At the PBE+U level, O3Ti2 [R-3m] (at 1.5 GPa) (remark: doubtful: it relaxed to a cell whose proportions differ from the given one's by over 8%) shows a volume of 21.1 Å³ per atom. In the lab, O3Ti2 (R-3c) at ambient pressure shows a volume of 10.44 Å³/atom (diffraction).